Calculated properties

Compound, Symmetry, System, expt., Theory, Result
BePbZnCdS4, No. 82, -, -, WC, mean atomic volume 21.6 Å³ per atom
CuGa3As2Te2, P-4m2, -, -, LDA, lowest zone-centre optic mode frequency (negative when imaginary) 46.52 cm^-1
L12 Fe3Ge, -, -3% strain applied along the [111] axis, unstrained Fe3Ge (P63/mmc): volume = 12.21 Å³/atom (diffraction), BEEF-vdW, mean atomic volume 12.0 Å³ per atom
La2RhNiB2N2, No. 115, -, -, PBEsol, DOS within ~0.2 eV of EF 0.282 states/eV per atom; VRH shear modulus G 77.49 GPa; Young's modulus E in the Hill approximation 202.7 GPa; single-crystal elastic constant C11 252.4 GPa; single-crystal elastic constant C12 137.6 GPa; single-crystal elastic constant C13 128.7 GPa